TiN (titanium nitride), +1% (001) biaxial strain by PET-OMAD-S (machine-learned potential) => volume 9 Å3/atom [expt.: unstrained TiN (Fm-3m): volume = 9.51 Å³/atom (diffraction)]
Nb6AlSb [Pm-3], +1% uniaxial strain along [111] by PBE => volume 18 Å3/atom